Compound & Space group & observed & Theory & Remark & Volume [Å³/atom] \\
\hline
monoclinic ZrO$_{2}$ & - & volume = 11.73 Å³/atom (298 K, diffraction) & HSEsol & - & 11.5 \\
Na2SiO3 & Cmc21 & volume = 12.58 Å³/atom (diffraction) & RPBE & - & 13.9 \\
Ta$_{2}$Rb$_{3}$AsS$_{11}$ & Cc & volume = 25.67 Å³/atom (100 K, diffraction) & vdW-DF3-opt2 & - & 25.5 \\
YbAs & Fm-3m & volume = 23.12 Å³/atom (diffraction) & B3LYP & - & 26.5 \\
MnBr$_{2}$ & P-3m1 & - & r²SCAN0 & - & 28.4 \\
farringtonite Mg3(PO4)2 & P21/c & volume = 12.24 Å³/atom (296 K, diffraction) & vdW-DF-cx & - & 12.4 \\
Ta$_{3}$N$_{5}$ & Cmcm & volume = 12.82 Å³/atom (diffraction) & DFT (PBE) & - & 13.0 \\
alpha-MnAs & - & MnAs (Pnma): volume = 16.73 Å³/atom (diffraction) & HSE06+D3 & - & 17.8 \\
pyrite-type MnTe2 & Pa-3 & volume = 27.89 Å³/atom (diffraction) & revTPSS & - & 23.2 \\
AuRbI$_{3}$ & C2/m & volume = 40.85 Å³/atom (295 K, diffraction) & vdW-DF2 & - & 45.8 \\
NbCuCs$_{2}$Se$_{4}$ & Fddd & volume = 33.39 Å³/atom (293 K, diffraction) & r2SCAN meta-GGA & - & 34.6 \\
CrF$_{2}$ & P2$_{1}$/c & volume = 12.96 Å³/atom (diffraction) & HSE06+D3 & D3 may have made this false & 12.8 \\